Sn3Si7 in I-4m2 by vdW-DF-cx (remark: doubtful: the average over energy may be far from the value at the Fermi level itself, and can even change the other way) => density of electronic states g(E) within roughly 0.2 eV on either side of the Fermi level 0.132 states/eV per atom
As2SSe2 in R-3m, (0001) biaxial strain, ε = +1.5% by r²SCAN+D3(BJ) => lowest zone-centre optic mode frequency (negative when imaginary) 23.50 cm⁻¹
LiAg3 in Pm-3m by rev-vdW-DF2 (remark: doubtful) => density of electronic states g(E) within roughly 0.2 eV on either side of the Fermi level 0.337 states/eV per atom, average band velocity magnitude at EF 9.638 10⁵ m/s
Mg2Hg2ZnS5 in R3m, -0.75% biaxial strain in the (11-20) plane by HSE06 => unit-cell edge length c 49.21 Å, density ρ 4.826 g/cm³, average nearest-neighbor distance 2.445 Å, shortest Mg–X distance (X in the first shell) 2.439 Å, first-shell Mg bond distance (max.) 2.454 Å, strain along the (11-20) plane normal 0.723 %
triniobium aluminide in P4/mmm by HSE06 => theoretical energy band gap 0.0 eV; vs measured: Nb3Al (Pm-3n): band gap = 0 eV (a metal, no gap)
Li2CdSiSeSTe2 in Cm by TASK (remark: doubtful) => mh* (harmonic average over directions) 0.716 m_e
FeCoAl2 in Fm-3m, at 15 GPa by HSE06 => theoretical energy band gap 0.0 eV
Rh4Ni in Immm by HSE06 => ΔEf 0.1 eV/atom
VCoSi in F-43m by TASK (remark: doubtful) => mh* (harmonic average over directions) 1.280 m_e
Ga2AlP2As in P3m1 by PBEsol+D3(BJ) => bulk modulus K 86 GPa
BaTaNbO6 in Cm, +1.5% [001] uniaxial strain by r2SCAN => mean atomic volume 16 Å3/atom
Ti4In3 in P6/mmm by MS0 => density of electronic states g(E) within roughly 0.2 eV on either side of the Fermi level 0.488 states/eV per atom